DFT results

Ba4Ti3Se10 (I4/mmm) was studied in HSE06, where its atomic volume equals 26.9 A^3/atom. rhombohedral Nb (R-3m, No. 166) was studied in PBEsol, where its atomic volume equals 18.0 A^3/atom. When Nb (Im-3m) is measured, the volume is 18.07 Å³/atom (diffraction). cubic FeCo7 (Fm-3m, No. 225) was studied in PET-OMat-S (machine-learned potential), where its atomic volume equals 11.0 A^3/atom. Within HSE06, tetragonal SrTeSe2 (P4mm, No. 99) is found to have an atomic volume of 29.3 A^3/atom. Within SevenNet-0 (machine-learned potential), rocksalt NpS ((001) in-plane biaxial strain of +1.6%) is found to have an atomic volume of 21.6 A^3/atom. LaScO2Se (Cmcm) (+3.6% uniaxial strain along [100]) was studied in r2SCAN, where its atomic volume equals 18.4 A^3/atom. rhombohedral CoRh3As4S4 (R3, No. 146) was studied in r2SCAN, where its atomic volume equals 15.8 A^3/atom. orthorhombic CrMnAs2 (Pmn2_1, No. 31) ((100) in-plane biaxial strain of +0.5%) was studied in MACE-MPA-0 (machine-learned potential), where its atomic volume equals 15.2 A^3/atom. tetragonal ScMnPt2 (P4/mmm, No. 123) ((001) in-plane biaxial strain of -1.2%) was studied in PBEsol, where its atomic volume equals 15.2 A^3/atom. Within LDA, Mn2AlGa (P4/mmm) (remark: doubtful: it relaxed to a cell whose proportions differ from the given one's by over 8%) is found to have an atomic volume of 12.2 A^3/atom. Mo4IrRhCu2 (P4/mmm) was studied in HSE06, where its atomic volume equals 14.0 A^3/atom. orthorhombic NbGe2 (Pnma, No. 62) was studied in r2SCAN, where its atomic volume equals 17.0 A^3/atom. Within HISS, rhombohedral Cd4ZnSTe4 (R3m, No. 160) is found to have an atomic volume of 31.4 A^3/atom. Within PBEsol, orthorhombic Ti5Ni3Pd3Al (Imm2, No. 44) (3 GPa) is found to have an atomic volume of 13.6 A^3/atom. monoclinic Cd4HgS4Te (Cm, No. 8) was studied in PBEsol, where its atomic volume equals 26.6 A^3/atom. Within PBEsol, hexagonal Sr3Pd (P6_322, No. 182) is found to have an atomic volume of 41.0 A^3/atom. trigonal BaCr2GaO8 (P-3, No. 147) (magnetic ordering: ferromagnetic) was studied in PBEsol, where its atomic volume equals 14.0 A^3/atom. Within r²SCAN+D3(BJ), demicheleite-(Cl) (BiSCl) (Pnma) is found to have an atomic volume of 25.7 A^3/atom. As measured, BiSCl (Pnma) has a volume of 25.79 Å³/atom (diffraction). orthorhombic HgZn4S3Se2 (Imm2, No. 44) was studied in optPBE-vdW, where its atomic volume equals 23.1 A^3/atom. Within PBEsol, orthorhombic MgLa2Co2 (Cmmm, No. 65) (uniaxially strained by -2.4% along [001]) is found to have an atomic volume of 22.6 A^3/atom. Within PET-OMat-S (machine-learned potential), tetragonal Sr2BiI (P4/mmm, No. 123) is found to have an atomic volume of 40.2 A^3/atom. Within PBEsol, B2 W0.5Mo0.5 (Pm-3m, No. 221) ((001) in-plane biaxial strain of +1%) is found to have an atomic volume of 15.7 A^3/atom. cubic BrI (F-43m, No. 216) was studied in rev-vdW-DF2, where its atomic volume equals 49.6 A^3/atom. Ti4Co3IrAs4 (P-43m) was studied in HSE06, where its atomic volume equals 14.8 A^3/atom. orthorhombic Ta2Nb3Pt (Cmmm, No. 65) was studied in PBEsol, where its atomic volume equals 17.0 A^3/atom. Within PBEsol, RhCu5Ir3 (Imm2) is found to have an atomic volume of 12.7 A^3/atom. Within rev-vdW-DF2, monoclinic Pt3PdSe8 (P2/m, No. 10) is found to have an atomic volume of 22.5 A^3/atom. Within r²SCAN+rVV10, cubic CoPd7 (Fm-3m, No. 225) is found to have an atomic volume of 14.4 A^3/atom. Within GFN1-xTB (tight binding), monoclinic Sn4Si9C (Cm, No. 8) is found to have an atomic volume of 21.2 A^3/atom. LaPt2As (I-42d) was studied in PBEsol, where its atomic volume equals 23.9 A^3/atom. Within r2SCAN, orthorhombic Ba3ZrTi2O9 (Pmm2, No. 25) is found to have an atomic volume of 13.7 A^3/atom. Within MACE-MPA-0 (machine-learned potential), NiSi2 (Pnnm) is found to have an atomic volume of 13.8 A^3/atom. Experimentally, NiSi2 (Fm-3m) has a volume of 13.17 Å³/atom (diffraction).